Calculated properties

We ran r²SCAN+SOC on Te substituting for Se in Y4CuSeS2 [P2/m, no. 10] (sublattice concentration 1/4) and found that its electronic DOS in a window of about ±0.4 eV centered on the Fermi energy is 0.506 states/eV per atom.

We ran HSE06 on chromium [Im-3m, no. 229] and found that its electronic DOS in a window of about ±0.4 eV centered on the Fermi energy is 0.430 states/eV per atom.

We ran HSEsol+SOC on Cl substituting for Se (site 3 of 7) in TiMo3Se7Te [P1, no. 1] (sublattice concentration 1/14) and found that its electronic DOS in a window of about ±0.4 eV centered on the Fermi energy is 0.211 states/eV per atom.

When Ru8PbB9 [R3m] (far pair) is calculated with LDA, the electronic DOS in a window of about ±0.4 eV centered on the Fermi energy is 0.321 states/eV per atom.

When cubic chromium nitride is calculated with HISS (remark: not the ground state), the electronic DOS in a window of about ±0.4 eV centered on the Fermi energy is 0.002 states/eV per atom and the max. atomic spin moment ms is 2.678 μ_B. As measured, CrN (Fm-3m) has an ordered moment of 2.4 μB (for Cr, in the orthorhombic phase below the Néel point, by neutron diffraction).

When a neutral Al-on-Mo antisite in Mo2Zn9Al3 [P-3m1] (42-atom cell) is calculated with HSE06, the electronic DOS in a window of about ±0.4 eV centered on the Fermi energy is 0.188 states/eV per atom.

We ran BEEF-vdW on SnGe11 [R3, no. 146] and found that its electronic DOS in a window of about ±0.4 eV centered on the Fermi energy is 0.060 states/eV per atom.

We ran HSE06 on Cu substituting for Co (site 1 of 2) in MgCo [Fd-3m, no. 227] (sublattice concentration 1/12) and found that its electronic DOS in a window of about ±0.4 eV centered on the Fermi energy is 0.282 states/eV per atom, its degree of spin polarisation around EF is 3.02 %, its net magnetic moment of the simulation cell (spin only) is 21.06 μ_B and its max. atomic spin moment ms is 2.115 μ_B.

When Ag6ZnGa5 [C2/m] is calculated with PBEsol, the electronic DOS in a window of about ±0.4 eV centered on the Fermi energy is 0.341 states/eV per atom.

We ran HSE03 on Ge substituting for Pt in L12 TiPt3 [Pm-3m, no. 221] (sublattice concentration 1/24) and found that its electronic DOS in a window of about ±0.4 eV centered on the Fermi energy is 0.669 states/eV per atom.

When Cs2NaVI6 [P-3m1] is calculated with optB88-vdW, the electronic DOS in a window of about ±0.4 eV centered on the Fermi energy is 0.423 states/eV per atom, the degree of spin polarisation around EF is 95.63 % and the max. atomic spin moment ms is 1.949 μ_B.

We ran vdW-DF-cx on Ta substituting for Hf in Y2HfN3 [P-3m1] (1 in 4) and found that its electronic DOS in a window of about ±0.4 eV centered on the Fermi energy is 0.224 states/eV per atom.

We ran PBEsol on Al substituting for Zn in YCuZn [P31m, no. 157] (sublattice concentration 1/9) and found that its electronic DOS in a window of about ±0.4 eV centered on the Fermi energy is 0.687 states/eV per atom.

When TiRuO4 [P21/c, no. 14] is calculated with r2SCAN, the electronic DOS in a window of about ±0.4 eV centered on the Fermi energy is 0.521 states/eV per atom.

We ran r2SCAN on a neutral In vacancy (next to 12 Cu, 1 In and 3 Sn) in Cu8In3Sn [P3m1] (36-atom cell) and found that its electronic DOS in a window of about ±0.4 eV centered on the Fermi energy is 0.269 states/eV per atom.

When Ba substituting for La in lanthanum cuprate [Cmce, no. 64] (sublattice concentration 1/8) is calculated with r2SCAN (remark: doubtful: a missing or small moment may come from starting with too little spin, or none), the electronic DOS in a window of about ±0.4 eV centered on the Fermi energy is 0.158 states/eV per atom.

We ran optB88-vdW on PtAuBi6 [C2/m, no. 12] and found that its electronic DOS in a window of about ±0.4 eV centered on the Fermi energy is 0.485 states/eV per atom.

We ran LDA on Sc3InTi2Zn2N2 [Fmmm, no. 69] and found that its electronic DOS in a window of about ±0.4 eV centered on the Fermi energy is 0.670 states/eV per atom.

We ran r2SCAN on Ti substituting for Nb (next to 4 Nb and 8 Pt) in Nb4RhPt3 [P4/mmm, no. 123] (sublattice concentration 1/16) and found that its electronic DOS in a window of about ±0.4 eV centered on the Fermi energy is 0.666 states/eV per atom.

When Sb substituting for Si (4-fold site) in Ca2Rh4AlSi3 [C222, no. 21] (sublattice concentration 1/9) is calculated with PBEsol (remark: doubtful: it relaxed to a cell whose proportions differ from the given one's by over 8%), the electronic DOS in a window of about ±0.4 eV centered on the Fermi energy is 0.439 states/eV per atom.

We ran WC on Sr substituting for Ca in CaPtAs [P-6m2, no. 187] (Sr doping level: 25%) and found that its electronic DOS in a window of about ±0.4 eV centered on the Fermi energy is 0.472 states/eV per atom.

We ran PBEsol on La5B2N4O2 [P-1] and found that its electronic DOS in a window of about ±0.4 eV centered on the Fermi energy is 0.247 states/eV per atom.

We ran PBEsol+SOC on TiCoGe [P31m, no. 157] and found that its electronic DOS in a window of about ±0.4 eV centered on the Fermi energy is 0.817 states/eV per atom, its max. atomic spin moment ms is 0.335 μ_B and its largest single-atom μ_orb (magnitude) is 0.018 μ_B.

We ran PBEsol on Li substituting for Pd in LaRhPdGa2 [I-4m2, no. 119] (sublattice concentration 1/5) and found that its electronic DOS in a window of about ±0.4 eV centered on the Fermi energy is 0.652 states/eV per atom.

We ran r²SCAN+SOC on Au substituting for Cu in Ni3CuAl4 [Pmmm, no. 47] (sublattice concentration 1/4) and found that its electronic DOS in a window of about ±0.4 eV centered on the Fermi energy is 0.332 states/eV per atom.

We ran HSE06 on a neutral vacant Ta site in TiTa2Mo5 [I4/mmm, no. 139] (simulation box of 32 atoms) and found that its electronic DOS in a window of about ±0.4 eV centered on the Fermi energy is 0.669 states/eV per atom.

We ran PBEsol on Ca2Ir4ZnP3 [P-4m2, no. 115] and found that its electronic DOS in a window of about ±0.4 eV centered on the Fermi energy is 0.397 states/eV per atom.

When Se substituting for S (site 7 of 10) in HfZr3NbS10 [P3m1, no. 156] (sublattice concentration 1/30) is calculated with LDA, the electronic DOS in a window of about ±0.4 eV centered on the Fermi energy is 0.228 states/eV per atom.

When Nb2FeGa3 [P63/mmc, no. 194] is calculated with MVS, the electronic DOS in a window of about ±0.4 eV centered on the Fermi energy is 0.596 states/eV per atom, the degree of spin polarisation around EF is -45.88 % and the max. atomic spin moment ms is 2.362 μ_B.

When Li substituting for Cu in RuCu2Al6 [P-3m1] (1 in 8) is calculated with r2SCAN, the electronic DOS in a window of about ±0.4 eV centered on the Fermi energy is 0.370 states/eV per atom.

When Bi substituting for Nb in A15 triniobium aluminide (sublattice concentration 1/24) is calculated with r²SCAN+SOC, the electronic DOS in a window of about ±0.4 eV centered on the Fermi energy is 0.944 states/eV per atom.

We ran LDA on Hf substituting for Ta in TaSnSe2 [P63/mmc, no. 194] (sublattice concentration 1/8) and found that its electronic DOS in a window of about ±0.4 eV centered on the Fermi energy is 0.448 states/eV per atom.